| formula | space group | case | theory | remark | result | experiment |
|---|---|---|---|---|---|---|
| rhombohedral chromium tribromide | - | - | LDA | - | net moment 0.75 μB per atom | saturation moment per atom 0.7725 μB (SQUID magnetometry) |
| rhombohedral Sb2STe2 | R3m | - | HSE06@PBE | - | calculated band gap 0.64 eV | - |
| rhombohedral ScBS3 | R-3c | - | MACE-MPA-0 (machine-learned potential) | - | volume 19.3 Å³ per atom | - |
| Sn2GeSi3N8 | R3m | - | GLLB-SC | - | mean electron mass 0.24 electron masses | - |
| trigonal WMoSe3Te | P3m1 | neutral W antisite on the Te site (W_Te), 24 atoms/cell | r²SCAN+rVV10 | - | mean outward shift of the defect site's first shell of neighbours -0.199 Å; largest shift of a host atom 0.218 Å | - |
| (10-10) vanadium aluminum carbide MAX phase surface | - | 12.5 Å thick layer | PBEsol | - | surface energy 3.40 J/m² | - |
| cubic cadmium telluride | - | - | r²SCAN+D3(BJ) | - | volume 34.7 Å³ per atom | volume 34.01 Å³/atom (diffraction) |
| rhombohedral tungsten disulfide | - | two-dimensional crystal, number of layers: 5 | r²SCAN+D3(BJ) | doubtful | electron affinity 3.96 eV | - |
| trigonal WSSe | P-3m1 | two-dimensional crystal, number of layers: 3 | PBE+D3(BJ) | - | hole mass (harmonic mean over directions) 0.681 m_e | - |
| orthorhombic titanium vanadium carbide (TiV2C3) | Immm | - | GFN1-xTB (tight binding) | - | volume 8.9 Å³ per atom | - |
| tetragonal Li2CN2 (lithium cyanamide) | I4/mmm | (100) slab, 5.6 Å thick layer | PBE | - | electron affinity 1.52 eV | - |
| trigonal LaYO3 (lanthanum yttrium oxide) | P-3m1 | (11-20) slab, 3.8 Å thick layer | LDA | - | electron affinity 1.81 eV | - |
| ScGaN2 | R-3m | - | PBE | - | lattice constant a 3.137 Å; lattice constant c 14.92 Å; density 5.589 g/cm³; mean distance to the nearest neighbour 2.185 Å; shortest distance between two atoms 2.173 Å | - |
| (100) monoclinic intermetallic Pd2Ni5 surface | C2/m | 4.2 Å thick layer | LDA | - | mean distance to the nearest neighbour 2.367 Å; distance between the film's outermost nuclei 3.150 Å; shortest distance between two atoms 2.297 Å | - |
| monoclinic zirconium tungsten sulfide (ZrWS4) | Pc | Sb-for-S substitution (Sb_S) (next to 5 S, 2 W and 2 Zr), 12.5% Sb substitution | PBE | - | density of states within about 0.4 eV of the Fermi level 0.515 states/eV per atom | - |
| A15 Nb3Pb | - | Sb-for-Pb substitution (Sb_Pb), site fraction 1/8 | PBEsol | - | substitution energy -1.60 eV | - |
| rhombohedral Nb2CN | R-3m | neutral C self-interstitial (C_i), 28 atoms/cell | LDA | - | density of states within about 0.4 eV of the Fermi level 0.336 states/eV per atom | - |
| Cs4GaB3Se12 | P1 | - | PBE | - | mean distance from Ga to its 4 nearest neighbours 2.437 Å | - |
| hexagonal tantalum molybdenum carbide (TaMoC2) | P-6m2 | (11-20) slab, 8.9 Å thick layer | r2SCAN | - | surface energy 3.06 J/m² | - |
| (010) monoclinic Nb2AsP surface | Pc | 9.6 Å thick layer | WC | doubtful: it includes the strain energy of another functional's geometry | surface energy 2.15 J/m² | - |
| W2GeSi3 | Amm2 | (010) surface, 4.6 Å film | r2SCAN | - | surface energy 2.17 J/m² | - |
| (110) tetragonal intermetallic Cu4Zn surface | I4/m | 12.3 Å thick layer | r²SCAN+D4 | - | work function 4.28 eV | - |
| monoclinic In3Al2P3As2 | Cm | neutral O interstitial (O_i), 30-atom supercell, referenced to the pure elements | SevenNet-0+D3(BJ) (machine-learned potential) | - | defect formation energy -1.32 eV | - |
| monoclinic SnGe3Si2N8 | Pm | neutral Si self-interstitial (Si_i), 28-atom supercell, referenced to the pure elements | LDA | doubtful | defect formation energy 2.82 eV | - |